Calculated properties

At the DFT (PBEsol) level, F3 Rh1 (space group R-3c) shows a cell length a of 4.885 angstrom, a c-axis lattice parameter of 13.57 angstrom, a calculated density of 5.680 g/cm3, an average nearest-neighbour interatomic distance of 1.977 angstrom and a minimum atomic pair distance r_min of 1.977 angstrom. Experiment gives it a = 4.87, c = 13.55 Å.
At the DFT (PBE) level, a neutral Zr-on-Co antisite in Zr4Co4BiSb3 (space group P-43m) (24-atom cell, from the pure elements) shows a defect formation energy of 5.8 eV.
According to rSCAN, a neutral Si vacancy (site 1 of 3) in Lu2Si4TaNbO16 (space group P-4m2) (24-atom cell) has a total spin moment per cell of 2 Bohr magnetons and a largest atomic spin magnetic moment of 0.885 Bohr magnetons.
At the DFT (LDA) level, a two-dimensional structure of 6R-PbI2 (space group R-3m) (layer count 1) shows an electron affinity of 4.2 eV.
At the PBE0 level, the neutral Se_S defect (site 3 of 3) in Hg1 S3 Se2 Zn4 (space group Cm) (30-site supercell) shows a calculated max. energy gap near E_F of 1.991 eV and a calculated ε(lowest unoccupied) − ε(highest occupied) of 1.991 eV.
At the DFT (PBE) level, Pt2 S1 Se2 Te1 (space group Pm) shows a density of states N(E) averaged over approximately E_F ± 0.4 eV of 0.293 states/eV per atom.
At the DFT (PBEsol) level, the Ni_Cd defect (site 2 of 3) in Cd3 Mg2 O6 Zn1 (space group Cm) (1 out of 6) shows a total spin moment per cell of 2.042 Bohr magnetons and a largest atomic spin magnetic moment of 1.439 Bohr magnetons.
According to LDA (VWN), Nb1 Se2 (space group P63/mmc) has a density of states N(E) averaged over approximately E_F ± 0.2 eV of 0.854 states/eV per atom.
According to DFT (r2SCAN), the Cu1 La1 O1 S1(100) surface (space group P4/nmm) (film 7.9 angstroms in thickness) has a γ_surf of 0.8 J m-2.
According to DFT (PBEsol), zinc-blende ZnSe (space group F-43m) has a cell length a of 5.630 angstrom, a calculated density of 5.371 g/cm3, an average nearest-neighbour interatomic distance of 2.438 angstrom and a minimum atomic pair distance r_min of 2.438 angstrom. When it is measured, a = 5.668 Å (300 K) and the density is 5.27 g/cm³ (zincblende).
According to PBE+D3(BJ), I substituting for Se in WSeTe (space group P-6m2) (1 in 8) has a cell length a of 3.398 angstrom, a c-axis lattice parameter of 13.36 angstrom, an average of the 3 shortest interatomic distances from the doping site of 2.790 angstrom and a relative change in volume per atom of 1.877 %.
According to SevenNet-0 (machine-learned potential), a neutral Te vacancy (site 2 of 5) in Ge2BiSbTe5 (space group Cm) (36-atom cell, from the pure elements) has a defect formation energy of 0.7 eV.
At the HSEsol level, a sheet of W3SeS5 shows a calculated E_g of 2.4 eV.
According to DFT (PBEsol), Hf2 N6 W3 Zr1 (space group P3) has a mean atomic volume of 11 Å3/atom.
According to DFT (PBEsol), the C1 Ge3(11-20) surface (space group P3m1) (film 9.0 angstroms in thickness) has a density of states N(E) averaged over approximately E_F ± 0.2 eV of 0.236 states/eV per atom.
At the RPBE level, the N1 Ti2(001) surface (space group I41/amd) (film 4.4 angstroms in thickness) shows a work function φ of 3.1 eV.
At the DFT (r2SCAN) level, the N_O defect (next to 2 Ir and 1 Ti) in Ir1 O4 Ti1 (space group Cmmm) (1 out of 16) shows a cell length a of 6.434 angstrom, a unit-cell parameter b of 6.493 angstrom, a c-axis lattice parameter of 3.058 angstrom, an average of the 3 shortest interatomic distances from the doping site of 1.959 angstrom and a relative change in volume per atom of 0.446 %.
At the DFT (PBE) level, the (010) surface of SiGe (space group Ama2) (22.2 Å film, hydrogen-capped) shows a calculated E_g of 0.7 eV. In experiments on Si0.5Ge0.5 (alloy, amorphous), the optical gap is 1.43 eV (film, hydrogenated a-Si,Ge:H, about 50 at.% Ge, magnetron sputtered, Tauc plot).
At the DFT (PBE) level, cubic perovskite KMnF3 (space group Pm-3m) shows a ν_VRH of 0.310, a longitudinal sound speed in the polycrystalline material of 5.422 km/s, a polycrystalline transverse sound velocity of 2.846 km/s and a Debye temperature derived from elastic moduli of 381.4 K. Experiment gives it a Poisson's ratio of 0.294 (cubic perovskite, 298 K, Hill average of single-crystal elastic constants, ultrasonic pulse), a longitudinal speed of sound of 5.581 km/s (cubic perovskite, 298 K, Hill average of single-crystal elastic constants, ultrasonic pulse), a transverse speed of sound of 3.014 km/s (cubic perovskite, 298 K, Hill average of single-crystal elastic constants, ultrasonic pulse) and a Debye temperature of 408.7 K (cubic perovskite, 298 K, from elastic constants, from room-temperature elastic constants, Hill average, ultrasonic pulse).
At the HSE06@PBE level, the Hg1 Mg1 S4 Zn2(11-20) surface (space group P3m1) (film 3.9 angstroms in thickness) shows an electron affinity of 3.4 eV.
At the DFT (PBEsol) level, the (010) surface of Ta3As2P (space group Imm2) (5.1 Å film) shows a γ_surf of 2.9 J m-2.
According to DFT (r2SCAN), the Ti_Hf defect in C1 Hf1 N1 Zr1 (space group P3m1) (1 out of 9) has a density of states N(E) averaged over approximately E_F ± 0.4 eV of 0.294 states/eV per atom.
At the DFT (r2SCAN) level, the (010) surface of InGa2P3 (space group Imm2) (17.7 Å film) shows an ionisation energy of 5.5 eV.
According to PET-OMat-S (machine-learned potential), Co1 Ni1 Ru1 (space group P21/m) has a mean atomic volume of 12 Å3/atom.
At the DFT (r2SCAN) level, C6 Ti5 W1 (space group C2/m) (remark: doubtful: it includes the strain energy of another functional's geometry) shows an E_form of -0.9 eV/atom.
At the DFT (PBE) level, the beta-Sn3N4(0001) surface (film 6.9 angstroms in thickness) shows a calculated E_g of 0.3 eV. Experiment gives bulk Sn3N4 (γ, spinel, Fd-3m) a band gap of 1.55 eV.
According to DFT (PBE), Co2 Fe3 Ni1 (space group P-3m1) has a bulk modulus K of 184 GPa.
At the AM05 level, the Cl_O defect in O2 Th1 (space group I4/mmm) (biaxial ε_∥ = -2% on (001), doping level 1/16) shows a total spin moment per cell of 0.999 Bohr magnetons and a largest atomic spin magnetic moment of 0.076 Bohr magnetons.
According to DFT (PBE), rock-salt ZrN (space group Fm-3m) has a density of states N(E) averaged over approximately E_F ± 0.4 eV of 0.336 states/eV per atom, an arithmetic mean of the Voigt and Reuss shear moduli of 151.0 GPa, a Hill-averaged Young's modulus of 377.3 GPa, a stiffness matrix element C11 of 542.9 GPa, a stiffness matrix element C12 of 104.7 GPa and a stiffness matrix element C44 of 117.2 GPa. In the lab, it shows a shear modulus of 160 GPa, a Young's modulus of 510 GPa (fcc), a C11 of 471 GPa (295 K, neutron scattering), a C12 of 88 GPa (rock salt) and a C44 of 138 GPa (rock salt).
According to DFT (PBE), the (110) surface of SnS2 (space group I-42d) (8.7 Å film) has a γ_surf of 0.5 J m-2.
According to PBE+D3(BJ), Cd3 Mg1 O6 Zn2 (space group P3m1) (remark: doubtful) has a hole effective mass (harmonic mean over directions) of 1.059 m_0.
At the hybrid DFT (HSE06) level, the trirutile CoTa2O6(001) surface (film 4.5 angstroms in thickness) shows an electron affinity of 6.1 eV.